* BSi2P in I-42d, 8 GPa: DFT (r2SCAN) V/N 14 Å³/atom
* cubic ZrAl3: SevenNet-l3i5 (machine-learned potential) V/N 17 Å³/atom; vs experiment: ZrAl3 (I4/mmm): volume 17.34 Å³/atom (diffraction)
* V in Fd-3m: rSCAN V/N 14 Å³/atom; vs experiment: V (Im-3m): volume 13.83 Å³/atom (diffraction)
* orthorhombic CsPbBr3 in Pnma, +0.8% uniaxial strain along [001]: vdW-DF3-opt2 V/N 37 Å³/atom; vs experiment: unstrained CsPbBr3 (Pnma): volume 39.83 Å³/atom (diffraction)
* magnesium aluminum hafnium oxide MgAl2HfO6 in R3: DFT-PBEsol V/N 10 Å³/atom
* Cu2ZrP2 in P-3m1: LAK V/N 16 Å³/atom
* GeC2N4 in Pn-3m: hybrid DFT (HSE06) V/N 23 Å³/atom
* Ti2RuAl intermetallic in Immm: WC V/N 15 Å³/atom
* tantalum phosphide TaP in I41md, -2.4% strain applied along the [001] axis: revTPSS V/N 15 Å³/atom
* GaNbO4 in C2/m: r²SCAN+rVV10 V/N 12 Å³/atom; vs experiment: GaNbO4 (C2): volume 12.59 Å³/atom (diffraction)
* rubidium beryllium fluoride RbBe2F5 in C2: PBEsol+D3(BJ) V/N 14 Å³/atom; vs experiment: RbBe2F5 (P1): volume 14.31 Å³/atom (diffraction)
* titanium vanadium silicide TiVSi in P4/nmm, -2% strain applied along the [100] axis: hybrid DFT (HSE06) V/N 14 Å³/atom